Calculated properties

crystal, symmetry, case, functional, remark, result, lab value
AlGaSb2, R3m, -, PET-OMAD-S (machine-learned potential), -, bulk modulus B0 48 GPa, -
MgCNi3, Pm-3m, -2.4% equibiaxial strain in (001), PW91, -, cell volume per atom 10.8 Å³/atom, -
Ta, Im-3m, -1% biaxial strain in the (001) plane, PBEsol, -, "ρλ figure of merit for basal-plane transport 4.047 10⁻¹⁶ Ω m²; c-axis resistivity–mean free path product 4.242 10⁻¹⁶ Ω m²; strain-induced change in total energy 2.822 meV/atom; average in-plane normal stress (+ tensile, − compressive) -2.576 GPa", -
Mo (molybdenum), Im-3m, +4.5% shear deformation between [110] and [001], r2SCAN, -, electron-phonon resistivity at 300 K 5.4 uOhm cm, "unstrained Mo (bcc, Im-3m): resistivity 5 μΩ cm (298 K)"
B3 magnesium selenide, -, -, PBEsol, -, lattice parameter along the a axis 5.936 Å; ρ 3.279 g/cm3; average nearest-neighbor distance 2.571 Å; average distance from Mg to its 4 nearest neighbors 2.571 Å, MgSe (phase not stated): density 4.21 g/cm³
zincblende gallium antimonide, F-43m, pressurized to 4 GPa, PBE, -, calculated lowest direct bandgap 0.553 eV, "GaSb (ZnS type, F-43m) at ambient pressure: band gap 0.7 eV (298 K)"
body-centered cubic niobium metal, -, pressurized to 1.5 GPa, r2SCAN, -, density of states within about 0.2 eV of the Fermi energy 1.445 states/eV per atom; mean Fermi speed 5.884 10⁵ m/s, -
B2AsSb, R3m, -, PBEsol, -, wavenumber of the lowest-lying optical phonon at the Brillouin zone centre (negative if imaginary) 110.1 cm^-1; isotropic average of the lattice thermal conductivity tensor at 300 K 291.7 W/m-K; κL perpendicular to c at 300 K 341.5 W/m-K; lattice contribution to the c-axis thermal conductivity at 300 K 192.2 W/m-K; direction-averaged lattice contribution to the thermal conductivity at 300 K with every element isotopically pure 365.8 W/m-K, -
Cu2CaSb2, P-3m1, -, PET-OMat-S (machine-learned potential), -, wavenumber of the lowest-lying optical phonon at the Brillouin zone centre (negative if imaginary) 37.26 cm^-1, -
PdHf2, I4/mmm, -1% equibiaxial strain in (001), SevenNet-0 (machine-learned potential), -, wavenumber of the lowest-lying optical phonon at the Brillouin zone centre (negative if imaginary) 87.64 cm^-1, -
alpha-germanium monotelluride, -, pressurized to 2 GPa, HSE06@PBE, -, calculated VBM–CBM gap 0.65 eV, "GeTe (R3m) at ambient pressure: optical gap 0.8 eV (crystalline, approximate absorption edge, probably Burstein-shifted above the true gap)"
TiSiN, I-4m2, -, RPBE, -, calculated VBM–CBM gap 0.00 eV, -
MoPd3, I4/mmm, -, PBEsol, without LO-TO splitting, highest phonon wavenumber at q = 0 (without LO–TO splitting) 226 cm^-1, -
Pt5Li, P6/mmm, -, PBEsol, -, wavenumber of the lowest-lying optical phonon at the Brillouin zone centre (negative if imaginary) -74.96 cm^-1, -
orthorhombic calcium chloride, Pnnm, -, PET-OMAD-S (machine-learned potential), doubtful; without LO-TO splitting, highest phonon wavenumber at q = 0 (without LO–TO splitting) 247 cm^-1, -
2H-silicon carbide, -, pressurized to 3 GPa, PET-MAD-S 1.6+D3(BJ) (machine-learned potential), without LO-TO splitting, highest phonon wavenumber at q = 0 (without LO–TO splitting) 847 cm^-1, "SiC (3C (zinc blende), F-43m) at ambient pressure: highest zone-centre phonon 797.5 cm⁻¹ (292 K, FTIR reflectance)"
MgGeN2 (magnesium germanium nitride), R3m, -, PBEsol, -, GH 69.96 GPa; E_VRH 179.7 GPa; single-crystal elastic constant C11 260.9 GPa; single-crystal elastic constant C12 93.27 GPa; single-crystal elastic constant C13 59.34 GPa, -
Al2ScYN4, P4mm, -, mBJ, -, directionally averaged hole effective mass (harmonic mean) 0.442 m_e, -
HfTa3C4, Pm-3m, -, PBEsol, -, density of states within about 0.2 eV of the Fermi energy 0.279 states/eV per atom; GH 234.6 GPa; E_VRH 566.2 GPa; single-crystal elastic constant C11 738.7 GPa; single-crystal elastic constant C12 113.5 GPa; single-crystal elastic constant C44 193.3 GPa, -
InNaSe2, R-3m, +1.2% equibiaxial strain in (0001), PBEsol, -, lattice parameter along the a axis 4.017 Å; lattice constant c 20.67 Å; ρ 5.101 g/cm3; average nearest-neighbor distance 2.834 Å; shortest In–X distance (X in the first shell) 2.774 Å; longest In bond length in the first coordination shell 2.774 Å, "unstrained InNaSe2 (CsCl2I type, R-3m): a = 3.972, c = 20.89 Å"
Cd3S2Se, I-4m2, -, Stillinger-Weber (force field), -, cell volume per atom 25.8 Å³/atom, -
rutile magnesium fluoride, -, uniaxial strain ε = +2% along [001], PBEsol, -, cell volume per atom 11.1 Å³/atom, unstrained MgF2 (P42/mnm): volume 10.73 Å³/atom (diffraction)
TiTaC2, P4/mmm, -, PBEsol, without LO-TO splitting, highest phonon wavenumber at q = 0 (without LO–TO splitting) 643 cm^-1, -
IrO2, P42/mnm, -, LDA, -, wavenumber of the lowest-lying optical phonon at the Brillouin zone centre (negative if imaginary) 154.7 cm^-1, -